[GGA-PBE] Cu2InSb (#31): computed energy band gap = 0.00 eV
[r²SCAN] TiNiCo2Si2 (#14), superlattice, 2/2 stacking: computed energy band gap = 0.00 eV
[SCAN] lead hafnium oxide (PbHfO3) (#99): computed energy band gap = 2.55 eV [experiment: PbHfO3 (perovskite, Pbam): band gap = 3.4 eV (optical measurement)]
[PBE+D3(BJ)] anhydrous magnesium chloride (MgCl2), two-dimensional structure, parallel-stacked bilayer with Cl directly above non-interfacial Cl: computed energy band gap = 5.90 eV
[r²SCAN] HfTiSi2O8 (#65), superlattice, 1/1 stacking: computed energy band gap = 1.76 eV
[GLLB-SC] ferroelectric LiTaO3 (R3c): computed energy band gap = 6.48 eV [experiment: band gap = 4.7 eV]
[PBE+D3] BiSbSTe2, two-dimensional structure, bilayer, 180° twist, Te on top of Te: computed energy band gap = 0.69 eV
[PBE+D3(BJ)] InGaTe2, sheet, two layers, turned 180°, Te over Te: computed energy band gap = 1.13 eV
[PBE+D3] GaTe, sheet, two layers, turned 180°, Te over Ga: computed energy band gap = 0.88 eV
[GW (G0W0@PBE)] InGa2AlP4 (#6): computed energy band gap = 2.03 eV
[PBE+D3(BJ)] HfSnCl8 (#2), superlattice, 2/2 stacking: computed energy band gap = 2.48 eV
[PBE+D3(BJ)] WSSe, two-dimensional structure, bilayer, 180° twist, Se on top of W: computed energy band gap = 1.01 eV